DFT results

[r2SCAN+rVV10] In2SnI4 (Pbam): calculated band gap = 1.72 eV
[DFT-r2SCAN] Al4CrO5(OH)5 (Cm): magnetic moment = 0.00 μB/atom
[r2SCAN+rVV10] LaTlGeCl6 (P3): density = 4.53 g/cm³, ΔE vs. competing phases = 12 meV per atom, cohesive energy of the solid = 3.92 eV per atom
[r2SCAN+rVV10] Zr2InNS2 (R-3m): E_form = -1.54 eV per atom
[HSE06, of the electrons alone, at long wavelengths] Li2GeF6 (Fm-3m): linear birefringence = 0.000, optical index n = 1.380
[r2SCAN+rVV10] AgKI2 (C2/c): cell volume per atom = 37.9 A^3/atom
[DFT-r2SCAN] TaTlOI4 (C2): ε_inf = 6.89
[DFT-PBEsol] NbKO3 (Pnma): cell volume per atom = 12.8 A^3/atom [experiment: NbKO3 (P4mm): volume = 12.98 Å³/atom (diffraction)]
[DFT-r2SCAN] Cu3Nd4As8 (P-42m) (remark: 4f moments left out): magnetic moment = 0.00 μB/atom
[DFT-r2SCAN] Al6BeNi4Li3 (R-3m): cell volume per atom = 11.9 A^3/atom
[PBEsol+U] monoclinic CuF2: ε_inf = 2.89, min. optical phonon freq. = 64 cm-1, max. Gamma-point phonon frequency (incl. LO/TO splitting) = 584 cm-1, total hyperbolic bandwidth = 277 cm-1, lowest IR-active phonon frequency = 127 cm-1
[DFT-r2SCAN] CdInGaSe4 (I-4): ε_inf = 6.82